First-principles data

LiCaB<sub>10</sub> [Cmmm]; r²SCAN; volume per atom: 9.4 Å3/atom
SmPd2Al3(11-20) surface [P6/mmm]; r²SCAN; workfunction: 4.00 eV
TiGe<sub>3</sub>O<sub>8</sub> [C2/m]; r²SCAN; ΔH<sub>f</sub>: -2.17 eV per atom
manganese antimonate (MnSb<sub>2</sub>O<sub>6</sub>) [P4<sub>2</sub>/mnm]; HSE; magnetization M: 0.00 μ_B/atom [observed: MnSb2O6 (trigonal chiral layered, P321): saturation moment per atom 0.5444 μB (powder, in a saturating field, 2.4 K, pulsed-field magnetisation)]
BiSbTe<sub>4</sub> [P2/m]; r2SCAN+rVV10; volume per atom: 33.0 Å3/atom
Pd<sub>4</sub>BeI [I4/mmm], (001) face; RPBE; DFT-RPBE adsorption energy E<sub>ads</sub> of H: 0.00 eV
KSbTe<sub>3</sub>O<sub>12</sub>·H<sub>2</sub>O [P1]; r²SCAN; magnetization M: 0.00 μ_B/atom
Ti<sub>7</sub>Nb<sub>2</sub>N<sub>9</sub> [Fm-3m], neutral N vacancy (VN), N-rich growth conditions; r²SCAN; E<sub>form</sub>: 0.71 eV
Sr3Hf2O7 [Cmc21], neutral O vacancy; r²SCAN; net moment change per monovacancy (ΔM<sub>vac</sub>): 0.00 μB
Sr<sub>2</sub>PaN<sub>3</sub> [C2/m]; r²SCAN; magnetization M: 0.00 μ_B/atom
RbSc<sub>4</sub>As<sub>3</sub>Te<sub>2</sub> [R-3m]; r²SCAN; magnetization M: 0.00 μ_B/atom
PbTa<sub>7</sub>O<sub>19</sub> [C2]; r²SCAN; shear modulus G: 55 GPa; E-modulus: 150 GPa